TiAl2 (Cmmm), -1% uniaxial strain along [010] / DFT (PBE) / volume 15.9 Å³/atom; vs observed: unstrained TiAl2 (Cmmm): volume 16.09 Å³/atom (diffraction)
tetragonal ordered InP₀.₅Sb₀.₅ (P4/mmm) / DFT (LDA) / volume 23.7 Å³/atom